Simulation summary

At the r2SCAN+rVV10 shifted to the HSE06 gap level, NbBr4 [C2/m] shows a refractive index at 589 nm normal to the bc plane of 2.35, a refractive index nb at 589 nm of 2.88 and a refractive index for 589 nm light polarised parallel to the c-axis of 2.97.

At the r2SCAN+rVV10 shifted to the HSE06 gap level, HgNp₂Br₆ [P3̄1m, No. 162] shows a n(E ⊥ c) at 589 nm of 1.95 and a refractive index for 589 nm light polarised parallel to the c-axis of 1.89.

At the r2SCAN shifted to the HSE06 gap level, Sr₂MgSnO₅ [Cmc2₁, No. 36] shows a refractive index along the a axis at 589 nm of 1.92, a refractive index nb at 589 nm of 1.91 and a refractive index for 589 nm light polarised parallel to the c-axis of 1.85.

At the r2SCAN+rVV10 shifted to the HSE06 gap level, C6H10O3 [P32] shows a n(E ⊥ c) at 589 nm of 1.56 and a refractive index for 589 nm light polarised parallel to the c-axis of 1.61.

According to r2SCAN shifted to the HSE06 gap, AgScSi₂O₆ [C2/c, No. 15] has a RI at 589 nm (27° from the c axis) of 1.78, a refractive index nb at 589 nm of 1.80 and a refractive index n at 44° from [100] (λ = 589 nm) of 1.82.

According to r2SCAN+rVV10 shifted to the HSE06 gap, TlSe-type TlInS₂ has a n(E ⊥ c) at 589 nm of 2.92 and a refractive index for 589 nm light polarised parallel to the c-axis of 3.03. In the lab, TlInS2 (C2/c) shows a refractive index of 2.58 (at 1100 nm, in the basal plane, 300 K, reflection and transmission).

According to r2SCAN shifted to the HSE06 gap, Ag3OsI2F6 [C2/m] has a RI at 589 nm (14° from the c axis) of 2.08, a refractive index nb at 589 nm of 2.20 and a refractive index n at 16° from [100] (λ = 589 nm) of 2.28.

At the r2SCAN shifted to the HSE06 gap level, DyPN₂ [Pmmn, No. 59] shows a refractive index along the a axis at 589 nm of 2.27, a refractive index nb at 589 nm of 2.72 and a refractive index for 589 nm light polarised parallel to the c-axis of 2.48.

At the r2SCAN+rVV10 shifted to the HSE06 gap level, LaYSe3 [Pmmn] shows a refractive index along the a axis at 589 nm of 3.09, a refractive index nb at 589 nm of 3.07 and a refractive index for 589 nm light polarised parallel to the c-axis of 3.05.

At the r2SCAN shifted to the HSE06 gap level, MnTh2N4 [I4/mmm] shows a n(E ⊥ c) at 589 nm of 3.77 and a refractive index for 589 nm light polarised parallel to the c-axis of 3.61.

According to r2SCAN shifted to the HSE06 gap + spin-orbit coupling, PbH₃SBr₃ [Cm, No. 8] has an index of refraction at 589 nm approximately perpendicular to the bc-plane of 2.19, a refractive index nb at 589 nm of 2.26 and a RI at 589 nm (3° from the c axis) of 2.33.

According to r2SCAN shifted to the HSE06 gap, SrBi₂O₆ [P6₃/mcm, No. 193] has a n(E ⊥ c) at 589 nm of 2.10 and a refractive index for 589 nm light polarised parallel to the c-axis of 2.04.

According to r2SCAN+rVV10 shifted to the HSE06 gap, C₁₂H₁₀N₂O [Pc, No. 7] has a RI at 589 nm (10° from the c axis) of 1.72, a refractive index n at 27° from [100] (λ = 589 nm) of 1.98 and a refractive index nb at 589 nm of 2.01.

According to r2SCAN shifted to the HSE06 gap, Li₂MgHfSe₄ [P2/m, No. 10] has a refractive index nb at 589 nm of 2.56, a RI at 589 nm (37° from the c axis) of 2.70 and a refractive index n at 18° from [100] (λ = 589 nm) of 2.95.

According to r2SCAN+rVV10 shifted to the HSE06 gap, Cs₄PdP₂Se₈ [P2₁/c, No. 14] has a refractive index n at 28° from [100] (λ = 589 nm) of 2.26, a refractive index nb at 589 nm of 2.28 and a RI at 589 nm (29° from the c axis) of 2.52.

At the r2SCAN+rVV10 shifted to the HSE06 gap level, Ba₂Ca₂BiSbSe [I4mm, No. 107] shows a n(E ⊥ c) at 589 nm of 3.88 and a refractive index for 589 nm light polarised parallel to the c-axis of 3.81.

At the r2SCAN+rVV10 shifted to the HSE06 gap level, LiBa₂GaS₄ [P2₁/m, No. 11] shows a refractive index nb at 589 nm of 2.23, a refractive index at 589 nm normal to the bc plane of 2.27 and a refractive index for 589 nm light polarised parallel to the c-axis of 2.28.

According to r2SCAN+rVV10 shifted to the HSE06 gap, C₂H₅CuO₄P [P2₁/c, No. 14] has a refractive index at 589 nm normal to the ab plane of 1.59, a refractive index nb at 589 nm of 1.66 and a refractive index along the a axis at 589 nm of 1.70.

At the r2SCAN shifted to the HSE06 gap level, CsPO₂N₂H₄ [P4₃2₁2, No. 96] shows a n(E ⊥ c) at 589 nm of 1.63 and a refractive index for 589 nm light polarised parallel to the c-axis of 1.62.

According to r2SCAN+rVV10 shifted to the HSE06 gap, CsKCuAs [P2₁/m, No. 11] has a refractive index n at 17° from [100] (λ = 589 nm) of 2.63, a RI at 589 nm (39° from the c axis) of 2.88 and a refractive index nb at 589 nm of 3.87.

At the r2SCAN+rVV10 shifted to the HSE06 gap level, NpO₂(IO₃)₂ [P2₁/c, No. 14] shows a RI at 589 nm (56° from the c axis) of 1.90, a refractive index nb at 589 nm of 2.08 and a refractive index n at 28° from [100] (λ = 589 nm) of 2.08.

At the r2SCAN+rVV10 shifted to the HSE06 gap level, Mg2HgZnSe4 [I-42m] shows a n(E ⊥ c) at 589 nm of 2.73 and a refractive index for 589 nm light polarised parallel to the c-axis of 2.62.

According to r2SCAN+rVV10 shifted to the HSE06 gap, Rb₂SmYSe₄ [P2/m, No. 10] has a refractive index at 589 nm normal to the ab plane of 2.31, a refractive index nb at 589 nm of 2.46 and a refractive index along the a axis at 589 nm of 2.46.

According to r2SCAN+rVV10 shifted to the HSE06 gap, TaOBr₃ [C2/m, No. 12] has a refractive index nb at 589 nm of 2.22, a RI at 589 nm (46° from the c axis) of 2.33 and a refractive index n at 17° from [100] (λ = 589 nm) of 2.44.